| crystal | space group | case | theory | remark | result | experiment |
|---|---|---|---|---|---|---|
| fcc Sb | - | - | PW91 | - | density of electronic states g(E) within roughly 0.2 eV on either side of the Fermi level 0.696 states/eV per atom; Fermi velocity averaged over the Fermi surface 13.91 10⁵ m/s | - |
| NbW3CrN5 | P3m1 | -1% biaxial strain in the (0001) plane | DFT (PBE) | - | density of electronic states g(E) within roughly 0.2 eV on either side of the Fermi level 0.576 states/eV per atom; spin polarization near the Fermi level 23.25 %; elastic strain energy 4.432 meV atom⁻¹; average in-plane stress (tensile positive) -6.999 GPa | - |
| CNa6S | P-6m2 | - | DFT (PBEsol) | - | density of electronic states g(E) within roughly 0.2 eV on either side of the Fermi level 0.228 states/eV per atom | - |
| Ti2CN | R-3m | +3% biaxial strain in the (0001) plane | TPSS | - | density of electronic states g(E) within roughly 0.2 eV on either side of the Fermi level 0.337 states/eV per atom; Fermi velocity averaged over the Fermi surface 5.760 10⁵ m/s | - |
| HfTa2C2Si | P-3m1 | at 10 GPa | LAK | - | density of electronic states g(E) within roughly 0.2 eV on either side of the Fermi level 0.514 states/eV per atom | - |
| Ba2CoO6W | Fm-3m | - | DFT (PBEsol) | - | density of electronic states g(E) within roughly 0.2 eV on either side of the Fermi level 0.469 states/eV per atom; spin polarization near the Fermi level -99.97 %; maximum local spin moment 2.588 μB | ordered moment 2 μB (cubic double perovskite, rock-salt ordered, powder, for Co, 2 K, neutron diffraction) |
| Au5Br4F | I4/mmm | - | DFT (PBEsol) | - | density of electronic states g(E) within roughly 0.2 eV on either side of the Fermi level 0.349 states/eV per atom | - |
| MoV3W4Zr2 | Cmm2 | +1% uniaxial strain along [010] | DFT (PBEsol) | - | density of electronic states g(E) within roughly 0.2 eV on either side of the Fermi level 0.951 states/eV per atom; elastic strain energy 0.999 meV atom⁻¹; applied uniaxial stress (σ > 0 for tension) 2.103 GPa | - |
| BiNaTe2 | P4/mmm | - | DFT-LDA | - | density of electronic states g(E) within roughly 0.2 eV on either side of the Fermi level 0.257 states/eV per atom | - |
| Cu2GeO4 | I-42m | - | PBEsol+U | - | density of electronic states g(E) within roughly 0.2 eV on either side of the Fermi level 0.345 states/eV per atom | - |
| AsGa5N2Sb2 | C2 | - | DFT (PBEsol) | doubtful | density of electronic states g(E) within roughly 0.2 eV on either side of the Fermi level 0.009 states/eV per atom | - |
| C3Nb2Ta | Amm2 | - | DFT (PBEsol) | - | density of electronic states g(E) within roughly 0.2 eV on either side of the Fermi level 0.826 states/eV per atom | - |
| AsS | Fm-3m | - | DFT (PBEsol) | - | density of electronic states g(E) within roughly 0.2 eV on either side of the Fermi level 0.595 states/eV per atom | - |
| CuGaS2 | P4/mmm | - | PBE+D3(BJ) | - | density of electronic states g(E) within roughly 0.2 eV on either side of the Fermi level 0.376 states/eV per atom; Fermi velocity averaged over the Fermi surface 6.988 10⁵ m/s; Hill shear modulus 50.46 GPa; isotropic Young's modulus in the Voigt–Reuss–Hill (VRH) scheme 130.2 GPa; elastic tensor component C11 161.9 GPa; elastic tensor component C12 70.85 GPa | - |
| AlTa3 | R-3m | - | optB88-vdW | - | density of electronic states g(E) within roughly 0.2 eV on either side of the Fermi level 0.840 states/eV per atom; Fermi velocity averaged over the Fermi surface 4.420 10⁵ m/s | - |
| NaCl-type HgTe | - | - | WC | - | density of electronic states g(E) within roughly 0.2 eV on either side of the Fermi level 0.564 states/eV per atom; Fermi velocity averaged over the Fermi surface 8.458 10⁵ m/s | - |
| inverse perovskite CInSc3 | - | - | DFT (PBEsol) | doubtful | density of electronic states g(E) within roughly 0.2 eV on either side of the Fermi level 0.150 states/eV per atom | - |
| Te | Pm-3m | - | r2SCAN meta-GGA | - | density of electronic states g(E) within roughly 0.2 eV on either side of the Fermi level 0.562 states/eV per atom; Fermi velocity averaged over the Fermi surface 15.66 10⁵ m/s | - |
| Se | Pm-3m | - | DFT-LDA | - | density of electronic states g(E) within roughly 0.2 eV on either side of the Fermi level 0.478 states/eV per atom; Fermi velocity averaged over the Fermi surface 16.43 10⁵ m/s | - |
| rock salt LaP | - | - | PBEsol+SOC | doubtful | density of electronic states g(E) within roughly 0.2 eV on either side of the Fermi level 0.110 states/eV per atom | - |
| Hg3SeTe3Zn | P4/mmm | - | DFT (PBEsol) | doubtful | density of electronic states g(E) within roughly 0.2 eV on either side of the Fermi level 0.481 states/eV per atom | - |
| TaMoIrCo5 | Amm2 | - | DFT-LDA | - | density of electronic states g(E) within roughly 0.2 eV on either side of the Fermi level 0.968 states/eV per atom; maximum local spin moment 0.000 μB | - |
| C3Si3Sn2Zr2 | P3m1 | - | rev-vdW-DF2 | - | density of electronic states g(E) within roughly 0.2 eV on either side of the Fermi level 0.544 states/eV per atom | - |
| B2 AlRu | Pm-3m | at 3 GPa | LAK | - | density of electronic states g(E) within roughly 0.2 eV on either side of the Fermi level 0.770 states/eV per atom; Fermi velocity averaged over the Fermi surface 5.734 10⁵ m/s | - |